Simulation summary

Mg3CdCu6Ga2 [P3m1]; r²SCAN; average volume per atom: 14.6 Å3/atom
Cu-In-Sn compound CuInSn<sub>2</sub> [No. 123]; AM05; average volume per atom: 22.2 Å3/atom
Ir-Rh compound Ir<sub>5</sub>Rh [No. 38]; PET-OMat-S (machine-learned potential); average volume per atom: 14.5 Å3/atom
Sc-Cu compound Sc<sub>3</sub>Cu [No. 71]; r²SCAN; average volume per atom: 20.8 Å3/atom
CsKLi<sub>2</sub>TiSe<sub>4</sub> [No. 3]; MACE-MPA-0 (machine-learned potential); average volume per atom: 30.9 Å3/atom
Au-In compound Au<sub>5</sub>In<sub>2</sub> [No. 15]; SevenNet-0 (machine-learned potential); average volume per atom: 20.2 Å3/atom
CdGeP<sub>2</sub> [No. 8]; PET-OMAD-S (machine-learned potential); average volume per atom: 22.7 Å3/atom; vs experimental value: CdGeP2 (I-42d): volume = 22.15 Å³/atom (diffraction)
Mg4AgAu5InHg [P2/m]; PET-MAD-S 1.6 (machine-learned potential); average volume per atom: 18.4 Å3/atom
Ti-Ag compound Ti<sub>2</sub>Ag [No. 139]; PBEsol; average volume per atom: 16.6 Å3/atom
LiSbS [No. 11]; PBEsol; average volume per atom: 22.6 Å3/atom
Ba<sub>3</sub>Lu<sub>2</sub>O<sub>5</sub>Te [No. 123]; r²SCAN; average volume per atom: 20.5 Å3/atom
Pb4Sn4Se2Te3S3 [C2/m]; CAM-B3LYP; average volume per atom: 30.7 Å3/atom
Nb-W compound NbW<sub>3</sub> [No. 225]; r2SCAN+SOC; average volume per atom: 16.3 Å3/atom
Na<sub>3</sub>Ba<sub>3</sub>AsSb<sub>2</sub> [No. 189]; PBEsol; average volume per atom: 32.8 Å3/atom
PbO [Pnma]; r2SCAN+rVV10; average volume per atom: 18.7 Å3/atom; vs experimental value: PbO (P4/nmm): volume = 19.64 Å³/atom (2 K, diffraction)
Sc-Ir-Rh compound Sc<sub>4</sub>Ir<sub>2</sub>Rh [No. 166]; PET-OMat-S (machine-learned potential); average volume per atom: 18.9 Å3/atom
ordered Al<sub>0.5</sub>In<sub>0.5</sub>O [No. 107]; rSCAN; average volume per atom: 15.0 Å3/atom
Cr-Fe-Ir compound CrFe<sub>4</sub>Ir<sub>4</sub> [No. 139]; MACE-MPA-0 (machine-learned potential); average volume per atom: 13.2 Å3/atom
InAl3AsP3 [Pmm2]; LDA; average volume per atom: 21.7 Å3/atom
LuAlH<sub>5</sub>F [No. 107]; HSE06; average volume per atom: 13.6 Å3/atom
CsKIn2F6 [R3]; N12; average volume per atom: 19.7 Å3/atom
cesium rubidium gold chloride CsRbAuCl [No. 160]; r2SCAN+D3(BJ); average volume per atom: 40.9 Å3/atom
Zn<sub>3</sub>SiGe<sub>2</sub>C<sub>3</sub>S<sub>3</sub> [No. 157]; PET-OMat-S (machine-learned potential); average volume per atom: 15.1 Å3/atom
Gd<sub>2</sub>Ni<sub>8</sub>SiGe [No. 71]; HISS (remark: doubtful); average volume per atom: 14.2 Å3/atom
Hf-Zn compound HfZn<sub>8</sub> [No. 139]; MACE-MPA-0 (machine-learned potential); average volume per atom: 15.5 Å3/atom
Ti-V-Pd compound Ti<sub>5</sub>VPd<sub>3</sub> [No. 42]; MACE-MPA-0 (machine-learned potential); average volume per atom: 15.7 Å3/atom
Pd-Ni compound Pd<sub>2</sub>Ni<sub>3</sub> [No. 166]; EAM (force field); average volume per atom: 12.8 Å3/atom
Zr-Sc-Fe-Cu compound Zr<sub>5</sub>ScFe<sub>4</sub>Cu<sub>2</sub> [No. 139]; r²SCAN; average volume per atom: 16.1 Å3/atom
Cs2KRbTe2Se4 [Cm]; optPBE-vdW; average volume per atom: 37.7 Å3/atom
Zn<sub>4</sub>Se<sub>5</sub>O<sub>3</sub> [No. 215]; r²SCAN; average volume per atom: 16.9 Å3/atom
molybdenum manganese silicide MoMn<sub>2</sub>Si [No. 12]; HSE06; average volume per atom: 11.7 Å3/atom
Co6Ni3Cu [Amm2]; PBEsol; average volume per atom: 10.5 Å3/atom